How well do first-principles methods describe Cs7Ca4(N3)15 (P-1)?

### Volume
| source | value | notes |
|---|---|---|
| experiment | 17.97 Å³/atom | diffraction |
| r²SCAN | 17.98 Å³/atom | calculated |